Simulation summary

| crystal | symmetry | method | remark | result | measured |
|---|---|---|---|---|---|
| Mo2OHCl5 | Pm, #6 | r2SCAN+rVV10 | - | maximum magnetic moment on an individual atom 1.13 μ_B; magnetization 0.25 T | - |
| Ni2MnNbSb2 | P-4m2, #115 | DFT-r2SCAN | - | maximum magnetic moment on an individual atom 4.12 μ_B; magnetization 0.59 T; Fermi-level spin polarization magnitude 1 %; energy advantage of parallel spin alignment over the best alternative arrangement 30 meV per magnetic atom | - |
| MnLiSb | F-43m, #216 | DFT-r2SCAN | - | maximum magnetic moment on an individual atom 4.31 μ_B; magnetization 0.00 T; energy advantage of parallel spin alignment over the best alternative arrangement -125 meV per magnetic atom | - |
| Mn3NiN | I4/mcm | DFT-r2SCAN | - | maximum magnetic moment on an individual atom 3.07 μ_B; magnetization 0.00 T; Fermi-level spin polarization magnitude 0.0 %; energy advantage of parallel spin alignment over the best alternative arrangement -33 meV per magnetic atom | - |
| MgMn2Cl6 | C2/m | r2SCAN+rVV10 | - | maximum magnetic moment on an individual atom 4.44 μ_B; magnetization 0.00 T; energy advantage of parallel spin alignment over the best alternative arrangement -4 meV per magnetic atom | - |
| CsBa2Cr2F11 | I4/mmm | DFT-PBE | - | maximum magnetic moment on an individual atom 2.34 μ_B; magnetization 0.00 T; energy advantage of parallel spin alignment over the best alternative arrangement -18 meV per magnetic atom | - |
| Mn4OS3 | R3m, #160 | DFT-PBE | - | maximum magnetic moment on an individual atom 3.55 μ_B; magnetization 0.73 T | - |
| BiGd4O4Br | P42/mmc, #131 | r2SCAN+rVV10 | - | maximum magnetic moment on an individual atom 6.84 μ_B; magnetization 0.00 T; Fermi-level spin polarization magnitude 0.0 %; energy advantage of parallel spin alignment over the best alternative arrangement -5.9 meV per magnetic atom | - |
| NiKO3 | P63/mmc, #194 | DFT-r2SCAN | - | maximum magnetic moment on an individual atom 0.24 μ_B; magnetization 0.17 T; Fermi-level spin polarization magnitude 100 %; energy advantage of parallel spin alignment over the best alternative arrangement 8 meV per magnetic atom | - |
| RuPuY2 | P4/mmm, #123 | DFT-PBE | - | maximum magnetic moment on an individual atom 5.71 μ_B; magnetization 0.00 T; Fermi-level spin polarization magnitude 0.0 %; energy advantage of parallel spin alignment over the best alternative arrangement -9 meV per magnetic atom | - |
| AlEuLaO4 | I4mm, #107 | DFT-r2SCAN | - | maximum magnetic moment on an individual atom 6.61 μ_B; magnetization 0.00 T; energy advantage of parallel spin alignment over the best alternative arrangement -7 meV per magnetic atom | - |
| Mo2MnO7 | Pnnm, #58 | r2SCAN+U | - | maximum magnetic moment on an individual atom 4.19 μ_B; magnetization 0.00 T; energy advantage of parallel spin alignment over the best alternative arrangement -3 meV per magnetic atom | - |
| ZnMn2OF4 | Imm2 | r2SCAN+U | - | maximum magnetic moment on an individual atom 4.28 μ_B; magnetization 0.00 T; energy advantage of parallel spin alignment over the best alternative arrangement -14 meV per magnetic atom | - |
| MnC2N2 | P-43m, #215 | DFT-r2SCAN | - | maximum magnetic moment on an individual atom 3.89 μ_B; magnetization 0.00 T; energy advantage of parallel spin alignment over the best alternative arrangement -88 meV per magnetic atom | - |
| Cr2CuO4 | P21/c, #14 | PBE+U | - | maximum magnetic moment on an individual atom 2.46 μ_B; magnetization 0.82 T; energy advantage of parallel spin alignment over the best alternative arrangement 37 meV per magnetic atom | Cr2CuO4 (Fddd): ordered moment = 2.61 μB (for Cr, 2 K, neutron powder diffraction); Cr2CuO4 (spinel): saturation moment per atom = 0.103 μB (4.2 K, at 10 kOe) |
| NbSe2 | P-3m1, #164 | r2SCAN+D4 | - | maximum magnetic moment on an individual atom 0.18 μ_B; magnetization 0.01 T; Fermi-level spin polarization magnitude 4 % | - |
| Mn6Co13Ga4Al9 | R-3m | DFT-r2SCAN | the magnetic order is undecided | maximum magnetic moment on an individual atom 3.55 μ_B; magnetization 0.00 T; Fermi-level spin polarization magnitude 0.0 %; energy advantage of parallel spin alignment over the best alternative arrangement -31 meV per magnetic atom | - |
| SnCuF6 | P-1, #2 | DFT-PBE | - | maximum magnetic moment on an individual atom 0.75 μ_B; magnetization 0.10 T; energy advantage of parallel spin alignment over the best alternative arrangement 0.0 meV per magnetic atom | - |
| FeNaAs | P4/nmm, #129 | DFT-r2SCAN | - | maximum magnetic moment on an individual atom 2.96 μ_B; magnetization 0.00 T; energy advantage of parallel spin alignment over the best alternative arrangement -271.8 meV per magnetic atom | ordered moment = 0.1 μB (for Fe, roughly, in the orthorhombic phase that forms on cooling) |
| Hf2Ti2Cu3 | P6/mmm | DFT-r2SCAN | the magnetic order is undecided | maximum magnetic moment on an individual atom 0.35 μ_B; magnetization 0.00 T; Fermi-level spin polarization magnitude 0.0 %; energy advantage of parallel spin alignment over the best alternative arrangement -2 meV per magnetic atom | - |
| Sn2AlTi5 | I4/mcm, #140 | DFT-r2SCAN | the magnetic order is undecided | maximum magnetic moment on an individual atom 0.59 μ_B; magnetization 0.00 T; Fermi-level spin polarization magnitude 0.0 % | - |
| Mn3IrSi | P213 | DFT-r2SCAN | - | maximum magnetic moment on an individual atom 3.78 μ_B; magnetization 0.57 T; Fermi-level spin polarization magnitude 27 %; energy advantage of parallel spin alignment over the best alternative arrangement -82.5 meV per magnetic atom | ordered moment = 2.97 μB (for Mn, by neutron diffraction, on a powder) |
| CaNi3O6 | C2/m | DFT-r2SCAN | - | maximum magnetic moment on an individual atom 1.59 μ_B; magnetization 0.00 T; energy advantage of parallel spin alignment over the best alternative arrangement -8 meV per magnetic atom | - |
| Ba2MnTcO6 | Fm-3m | r2SCAN+U | - | maximum magnetic moment on an individual atom 4.17 μ_B; magnetization 0.34 T; Fermi-level spin polarization magnitude 98 %; energy advantage of parallel spin alignment over the best alternative arrangement 53.3 meV per magnetic atom | - |
| Cr3Mn2LiO8 | R3m, #160 | PBE+U | the magnetic order is undecided | maximum magnetic moment on an individual atom 4.01 μ_B; magnetization 1.31 T; energy advantage of parallel spin alignment over the best alternative arrangement 0.0 meV per magnetic atom | - |
| NiCoMg | P3m1, #156 | DFT-r2SCAN | - | maximum magnetic moment on an individual atom 1.86 μ_B; magnetization 0.59 T; Fermi-level spin polarization magnitude 52 %; energy advantage of parallel spin alignment over the best alternative arrangement 12 meV per magnetic atom | - |
| VSeBr | Pmmn, #59 | DFT-r2SCAN | the magnetic order is undecided | maximum magnetic moment on an individual atom 1.89 μ_B; magnetization 0.31 T; Fermi-level spin polarization magnitude 100 %; energy advantage of parallel spin alignment over the best alternative arrangement 3 meV per magnetic atom | - |
| CuCs3O3 | P63/m, #176 | DFT-r2SCAN | - | maximum magnetic moment on an individual atom 0.76 μ_B; magnetization 0.00 T; energy advantage of parallel spin alignment over the best alternative arrangement -1 meV per magnetic atom | - |
| OsCrSr2O6 | P4/nnc, #126 | r2SCAN+U | - | maximum magnetic moment on an individual atom 2.26 μ_B; magnetization 0.00 T; energy advantage of parallel spin alignment over the best alternative arrangement -239 meV per magnetic atom | OsCrSr2O6 (R-3): ordered moment = 2.03 μB (for Cr, 2 K, neutron powder diffraction), saturation moment per atom = 0.022 μB (polycrystal, 4.5 K, vibrating-sample magnetometry up to 35 T) |
| Be4Mn2C3 | P-3m1, #164 | r2SCAN+rVV10 | - | maximum magnetic moment on an individual atom 3.09 μ_B; magnetization 0.00 T; Fermi-level spin polarization magnitude 0.0 %; energy advantage of parallel spin alignment over the best alternative arrangement -271 meV per magnetic atom | - |
| RuMnLiCl6 | P312, #149 | r2SCAN+U+rVV10 | - | maximum magnetic moment on an individual atom 4.45 μ_B; magnetization 0.00 T; energy advantage of parallel spin alignment over the best alternative arrangement -2 meV per magnetic atom | - |
| CoMn3Ge4 | R3, #146 | DFT-r2SCAN | - | maximum magnetic moment on an individual atom 2.88 μ_B; magnetization 0.90 T; Fermi-level spin polarization magnitude 8 %; energy advantage of parallel spin alignment over the best alternative arrangement 18 meV per magnetic atom | - |